We ran HSE06 hybrid DFT on Ag2FePbS4 in Fmm2 and found that its maximum site-projected spin moment is 3.570 μ_B.
We ran DFT-LDA on SnNi₄SiO₈ in F-43m, No. 216 and found that its maximum site-projected spin moment is 1.546 μ_B.
We ran mBEEF on CoCrLa₂O₆ in R-3, No. 148 and found that its maximum site-projected spin moment is 2.872 μ_B.
We ran r2SCAN+rVV10 on AlNi₂AgO₄ in I-42m, No. 121 and found that its maximum site-projected spin moment is 1.587 μ_B.
We ran DFT (PBEsol) on RePbF₆ in R-3, No. 148 and found that its maximum site-projected spin moment is 1.700 μ_B.
When MoFe2InN in P4/mmm is calculated with HSE06 hybrid DFT (remark: doubtful), the maximum site-projected spin moment is 2.707 μ_B.
When orthorhombic CuGeO3 in Pmma (-0.5% uniaxial strain along [010]) is calculated with TPSSh (remark: not the ground state), the maximum site-projected spin moment is 0.701 μ_B.
When LiRuP2O6 in R3 is calculated with r2SCAN+SOC, the maximum site-projected spin moment is 0.781 μ_B and the max. abs. orbital moment on a single atom is 0.005 μ_B.
We ran HSE06+D3(BJ) on VS₂ in R3m, No. 160 (-3.6% uniaxial strain along [1-100], other dimensions held) and found that its maximum site-projected spin moment is 0.985 μ_B, its elastic strain energy is 14.45 meV atom⁻¹ and its longitudinal stress in uniaxial tension (+) or compression (−) is -8.173 GPa.
When LaRuBiO6 in P312 is calculated with r2SCAN+rVV10, the maximum site-projected spin moment is 1.455 μ_B.
When AlGdO₃ in R-3c, No. 167 is calculated with HSE06 hybrid DFT, the maximum site-projected spin moment is 6.873 μ_B. Measurements on AlGdO3 (Pnma) find an ordered moment of 6.1 μB (for Gd, below 0.83 of the Néel temperature, neutron diffraction).
When RuNaF₆ in R-3, No. 148 is calculated with r2SCAN meta-GGA, the maximum site-projected spin moment is 1.841 μ_B.
When Mo₂CaO₄ in I4₁/amd, No. 141 (+3.6% uniaxial strain along [100]) is calculated with PBEsol+U+SOC, the maximum site-projected spin moment is 2.537 μ_B and the max. abs. orbital moment on a single atom is 0.079 μ_B.
When Re₂NiO₈ in P-3m1, No. 164 (+1% biaxial strain in the (0001) plane) is calculated with RS-DDH, the maximum site-projected spin moment is 1.770 μ_B.
We ran HSE06 hybrid DFT on CuNb2O6 in P-1 (remark: not the ground state) and found that its maximum site-projected spin moment is 0.774 μ_B.
We ran optB88-vdW on WTiS₂Te₂ in P-6m2, No. 187 (-1% uniaxial strain along [11-20]) and found that its maximum site-projected spin moment is 0.113 μ_B.
We ran LDA+U on VF₂Cl₂ in P2/c, No. 13 (at 3 GPa) and found that its maximum site-projected spin moment is 1.028 μ_B.
When NdCsO₂ in R-3m, No. 166 (at 2 GPa) is calculated with HSE06 hybrid DFT, the maximum site-projected spin moment is 2.837 μ_B.
We ran HSEsol on Mn₃MgSeSTe₂ in Pm, No. 6 (remark: not the ground state) and found that its maximum site-projected spin moment is 4.530 μ_B.
When FeF4 in Cmmm (+0.75% uniaxial strain along [100]) is calculated with HSE06 hybrid DFT (remark: not the ground state), the maximum site-projected spin moment is 3.332 μ_B.
When AlCoIrTa in R3m, No. 160 (-3% biaxial strain in the (110) plane) is calculated with PBEsol+SOC, the maximum site-projected spin moment is 1.204 μ_B and the max. abs. orbital moment on a single atom is 0.051 μ_B.
When Al₂MoNaF₆ in Fm-3m, No. 225 (on the lattice of NaMoTl2F6) is calculated with optB86b-vdW, the maximum site-projected spin moment is 2.571 μ_B.
When NiPdF₆ in R-3, No. 148 (+2.25% shear strain between [0001] and [11-20]) is calculated with r2SCANh, the maximum site-projected spin moment is 1.781 μ_B.
We ran SCAN+rVV10 on ilmenite-type TiNiO₃ (-1.5% uniaxial strain along [0001], other dimensions held) (remark: not the ground state) and found that its maximum site-projected spin moment is 1.659 μ_B. In the lab, unstrained TiNiO3 (R-3) shows an ordered moment of 2.25 μB (powder, for Ni, neutron diffraction).